Simulation summary

- HfPt2Cu, film, in (100) orientation,, ~8 Å slab cut parallel to {110} of the tetragonal parent structure, with Ag occupying the outermost Cu sites: optB88-vdW density of states within about 0.2 eV of the Fermi level 0.782 states/eV per atom
- Pt6Ni5Al (C2/m, no. 12): PBEsol lowest optical phonon at the zone centre (negative if imaginary) 64.54 cm⁻¹
- aluminum antimonide (P42/mnm, no. 136), neutral vacancy on the Al sublattice, 32-atom simulation cell, Al-rich chemical potentials: PBEsol (remark: doubtful) defect formation energy 2.4 eV
- TaTi5C4Si2 (P-3m1), Hf substituting for Ti (site 1 of 3), 1 in 20: HSE06 (remark: doubtful: it includes the strain energy of another functional's geometry) substitution energy 0.3 eV
- In5Ga3Se4S4 (P1, no. 1), Sb-on-Se substitution (site 2 of 4), 1 out of 8: PBE0 (remark: doubtful: the run may have ended in a false, metastable or unconverged electronic or spin state) calculated widest gap near the Fermi level 0.455 eV, calculated gap between filled and empty levels 0.000 eV, net spin moment of the cell 0.500 μB, largest spin moment on one atom 0.187 μB
- D022 VPt3, Zr-on-Pt substitution (site 2 of 2), 1 out of 27: AM05 (remark: doubtful: it includes the strain energy of another functional's geometry) substitution energy -1.0 eV
- Bi2OS2 (Cmme, no. 67), Si-on-S substitution (4-fold site), 1 out of 12: rVV10 (remark: doubtful: the moment doesn't fit the electron count, so bands are partly filled on this k-mesh) calculated gap between filled and empty levels 0.000 eV
- Mg4RhCu3 (P4/mmm, no. 123): PBEsol density of states within about 0.4 eV of the Fermi level 0.396 states/eV per atom
- PrNiZn (P-62m, no. 189): MVS (remark: doubtful: the cells may be in different spin or electronic states, so their differences needn't come from the stated change) density of states within about 0.4 eV of the Fermi level 1.253 states/eV per atom, spin polarisation near the Fermi level 52.33 %, largest spin moment on one atom 2.101 μB
- MgV2O4 (Imma): optB86b-vdW density of states within about 0.4 eV of the Fermi level 0.447 states/eV per atom, spin polarisation near the Fermi level 86.58 %, largest spin moment on one atom 2.015 μB; vs measured: MgV2O4 (tetragonally distorted spinel, I-4m2): ordered moment = 0.47 μB (for V, neutron diffraction)
- Sc3CAs (Cmcm), (100) surface, 7.1 Å film: PBEsol calculated band gap 0.0 eV
- AuAg(10-11) surface (P-3m1, no. 164), 9.6 Å thick layer: r2SCAN+rVV10+SOC (remark: doubtful: it includes the strain energy of another functional's geometry) surface energy 1.3 J/m2